Calculated properties

AuBiSn2O6 (Pmm2) | DFT (PBE) | calculated smallest direct gap 0.795 eV
tetragonal TlGaTe₂ (thallium gallium telluride) (I4/mcm), in the unit cell of TlInTe₂ | HSE06@PBE | calculated smallest direct gap 1.192 eV
rhombohedral InGaZnO₄ (IGZO) (R3m) | LDA (VWN) | calculated smallest direct gap 1.187 eV; vs lab value: InGaZnO4 (R-3m): band gap 3.27 eV (powder, optical gap)
trigonal TiSiC₂ (P3m1) | GW (G₀W₀@PBE) | calculated smallest direct gap 1.759 eV
GaAl3O6 (R-3) | DFT (r2SCAN) | calculated smallest direct gap 5.807 eV; vs lab value: GaAl3O6 (alloy, R-3c): band gap 7.88 eV (film, XPS energy-loss onset)
cubic Cd₄Se₃S (P-43m), -0.5% isotropic strain within the (001) plane | HSE06@PBE | calculated smallest direct gap 1.387 eV
monoclinic Sn₃BaO₄ (Cm) | vdW-DF-cx | calculated smallest direct gap 0.834 eV
trigonal SrBa₂O₃ (P-3m1), pressure: 3 GPa | PW91 | calculated smallest direct gap 2.361 eV
rhombohedral BaSrTi₂O₆ (BST50) (R3m), -2.4% isotropic strain within the (0001) plane | DFT (PBE) | calculated smallest direct gap 2.189 eV; vs lab value: BaSrTi2O6 (alloy, Pm-3m): smallest direct gap 3.96 eV (film, optical transmittance)
orthorhombic Ca₆As₂Cl₃Br₃ (Pmmm) | PBE0 | calculated smallest direct gap 3.213 eV
Al2CS (P3m1) | GW (G₀W₀@PBE) | calculated smallest direct gap 3.156 eV
cubic sodium tantalum oxide, pressure: 16 GPa | HSE06@PBE | calculated smallest direct gap 4.992 eV; vs lab value: NaTaO3 (orthorhombic, Pnma) at ambient pressure: band gap 4.1 eV (direct)
AlVO4 (I41/a) | DFT (r2SCAN) | calculated smallest direct gap 2.319 eV
hexagonal cadmium selenide | hybrid DFT (HSE06) | calculated smallest direct gap 1.629 eV; vs lab value: band gap 1.74 eV (α, 298 K)
CaH2O2 (P-3m1) | PBEsol+D3(BJ) | calculated smallest direct gap 4.161 eV
Bi₂Te₂Se, 2D form | PBE0@PBE | calculated smallest direct gap 2.258 eV
In3GaSe3S (P3m1), -1% biaxial strain in the (0001) plane | hybrid DFT (HSE06) | calculated smallest direct gap 1.438 eV
orthorhombic lithium indium sulfide | PBE0@PBE | calculated smallest direct gap 4.021 eV; vs lab value: band gap 3.6 eV
tetragonal H₂S (hydrogen sulphide) (P4₂nm) | DFT (LDA) | calculated smallest direct gap 4.147 eV
trigonal Zn₂MgO₃ (P3m1), pressure: 12 GPa | GW (G₀W₀@PBE) | calculated smallest direct gap 2.978 eV; vs lab value: Zn2MgO3 (alloy, P63mc): band gap 3.99 eV (film, optical transmission)
cubic SrS (strontium sulphide) (Fm-3m), in the unit cell of SrSe | DFT (PBE) | calculated smallest direct gap 3.030 eV; vs lab value: unstrained SrS (NaCl structure, Fm-3m): smallest direct gap 4.83 eV (2 K, at X)
monoclinic AgLiF₄ (P2₁/c), +4.5% strain along [100], no Poisson relaxation | PBE0@PBE | calculated smallest direct gap 4.562 eV
Tl3PBr6 (Fm-3m), at 1.5 GPa | PBE0@PBE | calculated smallest direct gap 1.305 eV
orthorhombic PdK₂O₂ (Immm) | rSCAN | calculated smallest direct gap 1.778 eV